Computed values

| compound | space group | case | method | remark | result | experimental value |
|---|---|---|---|---|---|---|
| Ba3CuAg intermetallic | C2/m | (20-1) face | r²SCAN | on (20−1), nearest to Ba and Cu | dissociation barrier of adsorbed NH3 (r2SCAN) 0.84 eV; DFT-r2SCAN reaction barrier for NH3 dissociation starting from the free molecule and clean surface 0.30 eV; dissociative chemisorption energy of NH3 with fragments on neighbouring sites at the r²SCAN level -1.40 eV; r2SCAN TS energy for NH3 dissociation relative to the gas-phase molecule and clean surface 0.3 eV | - |
| Ag2CdSi2P4 | I-4 | - | r2SCAN+rVV10 | - | calculated band gap Eg 0.86 eV | - |
| chromium tantalate (CrTaO4) | P-42_1m | - | r²SCAN | - | enthalpy of formation -2.83 eV per atom | - |
| BeGa2SiN4 | Pc | - | HSE | - | calculated smallest direct band-gap energy Eg,dir 5.11 eV; theoretical density 4.97 g/cm^3 | - |
| Mg2Cu3Si | P63/mmc | - | r²SCAN | - | volume 14.0 Å³/atom | - |
| ThHfN2Te | I-4m2 | - | r²SCAN | - | enthalpy of formation -1.83 eV per atom | - |
| Zn10Pd3O16 (zinc palladium oxide) | Pmmm | - | HSE | - | calculated smallest direct band-gap energy Eg,dir 3.01 eV; calculated SOC-corrected band gap 2.96 eV; theoretical density 6.52 g/cm^3; energy relative to competing phases 94 meV/atom | - |
| MgInF3 (magnesium indium fluoride) | Pm-3m | - | HSE | - | calculated band gap Eg 3.65 eV | - |
| Bi3Al5O12 | Ia-3d | - | r2SCAN+rVV10 | - | total magnetic moment per atom 0.00 μB/atom | - |
| (201)-oriented Dy15Mg2I15Cl32 surface | P1 | - | r2SCAN+rVV10 | - | surface energy per unit area 0.10 J m⁻² | - |
| Ca4Ge3Si(BO3)8 | P-1 | - | r²SCAN | - | total magnetic moment per atom 0.00 μB/atom | - |
| (10-1)-oriented Ba2Pd3PtTl2In2 surface | C2 | - | RPBE | on (10−1), C next to Pt, O to Ba and In | DFT-RPBE CO2 dissociation barrier starting from the gas-phase molecule 0.66 eV; activation barrier Ea for CO2(ads) dissociation calculated with the RPBE functional 1.23 eV; RPBE transition-state energy for CO2 dissociation 0.66 eV | - |
| (H3O)PbFe5(HSO4)6(SO4)6 | P1 | pH: 7 | a Pourbaix diagram (r2SCAN+U+rVV10, with tabulated energies of ions and oxides) | - | Pourbaix decomposition energy at pH 7 and 1.23 V 0.20 eV per atom; atomic fraction lost to dissolution or gas evolution at pH 7 and 1.23 V (excluding O and H) 67 %; V(O-containing solid products)/V(parent) at pH 7, E = 1.23 V 0.2 | - |
| Sc5Ti2B8C2H2 | R-3m | - | r²SCAN | - | elongation of the Wulff shape 1; flatness of the Wulff polyhedron 5.52; Wulff area fraction of the main facet family 73 %; area-weighted mean surface energy from the Wulff construction 0.85 J m⁻²; E_form (5 nm NP) -0.722 eV per atom | - |
| Bi7As9O24 | P1 | - | r²SCAN | - | shear modulus 21 GPa; E 49 GPa | - |
| Sm4IrGa12 intermetallic | Im-3m | - | r²SCAN | - | theoretical density 8.38 g/cm^3; energy relative to competing phases 35 meV/atom; DOS at the Fermi level 0.27 per eV per atom | - |
| Tb3Au3Sb4 (terbium gold antimonide) | I-43d | - | HSE | 4f levels left out | calculated smallest direct band-gap energy Eg,dir 1.12 eV; calculated SOC-corrected band gap 0.86 eV | - |
| CaTi2Nb4N10 (calcium titanium niobium nitride) | Cm | - | r²SCAN | - | volume 12.2 Å³/atom | - |
| Mg3ZnO4 (magnesium zinc oxide) | Pmn2_1 | - | r2SCAN+U, scaled to measurement | - | Mn²⁺ emission energy (r2SCAN+U) 2.42 eV | - |
| lithium calcium germanate (Li2CaGeO4) | I-42m | Li self-interstitial (Li(i)) | r²SCAN | - | Li binding energy (one added atom) -1.70 eV; insertion voltage for a single Li atom -1.70 V; relaxation volume Ω_rel of an interstitial lithium atom 37.0 Å^3; change in total magnetic moment of the cell on adding one Li atom 1 μ_B | - |
| H-type lanthanum disilicate | - | - | HSE06, of the electrons alone, at long wavelengths | - | RI 1.809; birefringence δ 0.033 | La2Si2O7 (phase not stated): refractive index = 1.752 (at 589 nm, least principal value) |
| Mg2Zn16P6Se9 | F222 | - | r2SCAN+rVV10 | - | bulk modulus B0 70 GPa | - |
| InTi5O4Te2 | P4/mmm | - | r²SCAN | - | total magnetic moment per atom 0.00 μB/atom | - |
| Ni2MnGa intermetallic | I4/mmm | (112) face | r²SCAN | - | vacuum work function 4.69 eV | - |
| MnFeCo intermetallic | P2_1/m | (110) face | r²SCAN | - | surface energy per unit area 2.37 J m⁻² | - |
| LaBiOS2 | C2/m | - | the RPA on parting layers (on PBEsol's orbitals, with r2SCAN+D4's spacing and relaxation) | - | RPA exfoliation energy 27.8 meV/Å^2 | - |
| (010)-oriented Ti12GeW2O32 surface | Fmmm | - | r2SCAN+rVV10 | from the mean of two faces 0.3 eV apart; about 0.6 eV less on a face of like energy | electron affinity χ from a semilocal functional 5.33 eV; semilocal IP 7.65 eV | - |
| Ti3O (titanium oxide) | P312 | - | r²SCAN | - | enthalpy of formation -1.52 eV per atom | - |
| Ba2Pt2In intermetallic | C2/c | - | r²SCAN | - | volume 27.6 Å³/atom | - |
| Hf9Ta7N24 (hafnium tantalum nitride) | R-3 | (0001) face | RPBE | - | adsorption energy of intact O2 (RPBE) -0.57 eV | - |
| (01-15)-oriented CaLaAlGeO6 surface | R3 | - | r²SCAN | - | surface energy per unit area 1.35 J m⁻² | - |
| LaRh6GeAs3 | P-6m2 | - | r²SCAN | - | volume 15.9 Å³/atom | - |